Computed values

- ZnCdHg2SeTe3 (#25): PBEsol (remark: without LO-TO splitting) highest Γ-point phonon frequency 178 cm⁻¹
- LiZrPtIn (#216), +2% biaxial strain in the (001) plane, other dimensions held: DD-PBE0 computed electronic band gap 1.18 eV
- CaCdAl8O14 (#5): PBEsol (remark: without LO-TO splitting) highest Γ-point phonon frequency 907 cm⁻¹
- RbBe3ZnPAs2 (#25): HSE06 computed minimum direct band gap 1.098 eV, orientationally averaged effective hole mass (harmonic average) 0.292 m0
- Ga2O3 (Pnma), on the lattice of Sc2O3: PBEsol (remark: doubtful: the cells may differ in a second way, such as a distortion that only some of them made, so their differences needn't come from the stated change) average high-frequency dielectric constant 5.054; vs observed: unstrained Ga2O3 (β, C2/m): electronic permittivity 3.6
- iridium (Ir): r²SCAN+D3(BJ) near-Fermi-level density of states (DOS, window half-width ≈ 0.2 eV) 0.874 states/eV per atom, average Fermi velocity 8.206 10⁵ m/s, direction-averaged ωp 10.90 eV, orientation-averaged ρλ product 3.701 10⁻¹⁶ Ω m²; vs observed: Ir (Fm-3m): product of resistivity and mean free path 3.8 10⁻¹⁶ Ω m² (film, 295 K, by Fuchs' model, Fuchs-Sondheimer fit of resistivity against thickness)
- Al3AsSb2 (#156): EV93 orientationally averaged effective hole mass (harmonic average) 0.222 m0
- Cd2SnSiP4 (#82), +2.4% biaxial strain in the (110) plane, other dimensions held: r²SCAN strain energy 13.65 meV atom⁻¹, average of the two in-plane principal stresses (tension taken as positive) 3.704 GPa
- SrMgMnPt2 (#119): BLYP (remark: not the ground state) near-Fermi-level density of states (DOS, window half-width ≈ 0.2 eV) 0.424 states/eV per atom, spin polarization around the Fermi energy -28.81 %, largest local spin magnetic moment μ_spin 3.830 μB
- CsRbLi4Br6 (#12), on the lattice of CsRbLi4Cl6: r²SCAN (remark: without LO-TO splitting) highest Γ-point phonon frequency 415 cm⁻¹
- Cu2SiS2Te (#44), at 8 GPa: PBEsol average volume per atom 18.1 Å3/atom
- Ba2Au3Ga (#25): HSE06 frequency of the lowest Γ-point optical mode (negative values denote imaginary frequencies) 47.64 cm⁻¹
- ordered SnSe0.75Te0.25 (#65): HSE06 average volume per atom 28.4 Å3/atom
- TiPtRu2 (#123): r²SCAN in-plane ρ0 × λ (⊥ c) 5.798 10⁻¹⁶ Ω m², (ρλ)_c 6.684 10⁻¹⁶ Ω m²
- In2AlGaTe2Se2 (#1): LDA (remark: doubtful: it includes the strain energy of another functional's geometry) enthalpy of mixing ΔH_mix from the Cm end members In2AlGaSe4 and In2AlGaTe4 3.999 meV atom⁻¹
- LaPt2Sn (#166), on the lattice of LaPt2Ga: BLYP+SOC near-Fermi-level density of states (DOS, window half-width ≈ 0.2 eV) 0.572 states/eV per atom, average Fermi velocity 5.613 10⁵ m/s
- RbO2Cl (#15): GAM (remark: doubtful: it includes the strain energy of another functional's geometry) formation enthalpy -0.60 eV atom⁻¹
- Ta2RuAl3 (#166), on the lattice of Hf2RuAl3: r²SCAN computed electronic band gap 0.00 eV
- MgCdSeS (Pmm2): PET-OMat-S (machine-learned potential) enthalpy of mixing ΔH_mix from the Pmmn end members MgCdS2 and MgCdSe2 18.14 meV atom⁻¹
- CsSrInI6 (#149): r²SCAN+D3(BJ) (remark: without LO-TO splitting) highest Γ-point phonon frequency 147 cm⁻¹
- Al2Ga2SbAs3 (Pmm2), -0.75% biaxial strain in the (001) plane: PBEsol (remark: without LO-TO splitting) highest Γ-point phonon frequency 373 cm⁻¹
- Ga4PNSb2 (Amm2): LDA formation enthalpy -0.06 eV atom⁻¹
- Ga2AlB2Sb5 (#8): r²SCAN+D3(BJ) orientationally averaged effective hole mass (harmonic average) 0.142 m0
- K2Li2TiSe4 (#21): PBEsol orientationally averaged effective hole mass (harmonic average) 0.801 m0, shear modulus (VRH average) 8.45 GPa, Hill-averaged Young's modulus 21.90 GPa, isotropic Poisson ratio (VRH) 0.295, longitudinal acoustic velocity (polycrystalline average) 3.013 km s⁻¹